Simulation summary

Compound; Space group; Case; Functional; Remark; Result; observed
tetragonal MnAu₂(001) surface; I4/mmm; 13.0 Å film; r²SCAN; -; magnetic moment per atom 1.47 Bohr magnetons per atom; -
tetragonal Fe₂AsCl; P4mm; 2D sheet, 1 layer; rev-vdW-DF2; -; magnetic moment per atom 1.18 Bohr magnetons per atom; -
HfZrCN; R3m; P substituting for C, 1 in 7; LDA; doubtful: it includes the strain energy of another functional's geometry; ΔE_sub 1.09 eV; -
trigonal TaWS₂Se₂; P3m1; neutral tantalum on the tungsten site (Ta(W)), 24-atom cell, from the pure elements; PBE+rVV10L; doubtful: it includes the strain energy of another functional's geometry; defect formation enthalpy ΔHf -0.77 eV; -
ThHg2; P63/mmc; (11-20) surface, 4.8 Å film; PET-OMat-S (machine-learned potential); -; surface energy per unit area 0.79 J m-2; -
stishovite (SiO2); P42/mnm; (110) surface, 5.9 Å film; HSE06@PBE; -; calculated electronic band gap 6.21 eV; bulk SiO2 (P42/mnm): optical gap = 8.75 eV (single crystal, 290 K, optical absorption threshold)
rhombohedral Lu₃GaO₆; R3̄; -; SevenNet-l3i5 (machine-learned potential); -; "C44 63.40 GPa; highest Γ-point phonon frequency of the simulation cell 626.3 cm-1; Poisson's ratio νH in the Hill approximation 0.316; vL (polycrystal) 5.318 km s⁻¹; aggregate shear-wave velocity VS 2.758 km s⁻¹; Debye temperature ΘD from the average sound velocity 391.7 K"; -
CrSi2; I4/mmm; (110) surface, 10.8 Å film; PBE; doubtful: it includes the strain energy of another functional's geometry; surface energy per unit area 1.98 J m-2; -
monoclinic Ni₃Sn₂Sb₂; C2/m; -; MACE-MPA-0 (machine-learned potential); without LO-TO splitting; top zone-centre optical mode 220 cm-1; -
monoclinic Sn₂BiSb₃Te₈; Pm; 2D sheet, 1 layer; rev-vdW-DF2; -; electron affinity (EA) 4.47 eV; -
orthorhombic In₂GaAsSb₂; Imm2; -; r²SCAN; -; "lattice parameter a 4.421 Å; cell length b 13.33 Å; unit cell dimension c 6.258 Å; crystallographic density Dx 5.563 g/cc; mean NN distance 2.622 Å; min. internuclear distance 2.565 Å"; -
triclinic InGa₂Al₃As₆; P1; -; PBEsol; -; atomic volume 23.7 A^3/atom; -
orthorhombic NbV₃O₈; C222; -; LDA; -; magnetic moment per atom 0.32 Bohr magnetons per atom; -
rhombohedral SiC; R3m; aluminum incorporated on the silicon sublattice (Al(Si)), under -1% of biaxial strain in the (111) plane, 1 in 16; PBE; -; "lattice parameter a 3.065 Å; unit cell dimension c 7.640 Å; doped-site bond distance d_avg, averaged over the 4 nearest neighbours 1.976 Å; per-atom volume change ΔV/V0 0.512 %"; -
triclinic MoTe₄Br; P1̄; 2D sheet, 1 layer; vdW-DF-cx; -; electron affinity (EA) 4.21 eV; -
orthorhombic MnFe₂(001) surface; Fmmm; 12.1 Å film; PBE; -; "DOS within ~0.2 eV of EF 1.240 states/eV per atom; near-EF spin polarization 33.07 %; largest local spin magnetic moment μ_spin 2.314 μB"; -
Cu2Sb-type MnAlGe(001) surface; -; 17.5 Å film; PBEsol; -; "DOS within ~0.2 eV of EF 0.514 states/eV per atom; near-EF spin polarization -23.66 %; largest local spin magnetic moment μ_spin 1.992 μB"; -
Pb3Cd2Te5; C2/m; (100) surface, 6.4 Å film; PBEsol; -; surface energy per unit area 0.48 J m-2; -
trigonal ScInAl₂O₆; P3̄m1; zinc incorporated on the aluminum sublattice (Zn(Al)), 1 in 6; PBEsol; -; "net μ_spin per cell 0.902 μB; largest local spin magnetic moment μ_spin 0.103 μB"; -
Pb2SnSe3; P-3m1; Au substituting for Sn, 1 in 4; PBEsol; doubtful: it includes the strain energy of another functional's geometry; ΔE_sub 1.63 eV; -
orthorhombic Ti₃CN₂; Cmmm; -; PBEsol; -; calculated electronic band gap 0.00 eV; -
Zr2N; P42/mnm; (001) surface, 6.6 Å film; r²SCAN+rVV10; -; DOS within ~0.2 eV of EF 0.813 states/eV per atom; -
Al2NP; R3m; (11-20) surface, 6.9 Å film; PBE; -; calculated direct gap Eg,dir 1.390 eV; -
CuO; P42/mmc; neutral Li interstitial, 32-atom cell; PBEsol; -; largest host-atom relaxation distance 0.226 Å; -
InAlPSb; P3m1; (11-20) surface, 4.3 Å film; HSEsol; -; electron affinity (EA) 3.51 eV; -
CaYScTe2Se2; P2/m; -; PBE; doubtful: it includes the strain energy of another functional's geometry; mixing energy relative to CaY₂Te₂Se₂ and CaSc₂Te₂Se₂ in the P2/m structure 10.37 meV per atom; -
Ta3CN2; Amm2; -; WC; doubtful: it includes the strain energy of another functional's geometry; enthalpy of formation -1.17 eV atom⁻¹; -
trigonal Sn₂GeSeTe₂(112̄0) surface; P3m1; 6.4 Å film; r²SCAN; -; ionization potential 4.87 eV; -
rhombohedral CdZnSeTe; R3m; gallium incorporated on the zinc sublattice (Ga(Zn)), 1 in 7; LDA; -; ΔE_sub 0.77 eV; -
monoclinic ZrAl₃; C2/m; neutral boron interstitial defect (Bᵢ), 32-atom cell; PBE; -; DOS within ~0.4 eV of EF 0.315 states/eV per atom; -
trigonal Al₂PAs(112̄0) surface; P3m1; 7.9 Å film; r²SCAN+D3(BJ); -; ionization potential 5.95 eV; -
rhombohedral Sc₂InGaO₆; R3; lead incorporated on the gallium sublattice (Pb(Ga)), 1 in 4; LDA; doubtful: it includes the strain energy of another functional's geometry; ΔE_sub 3.44 eV; -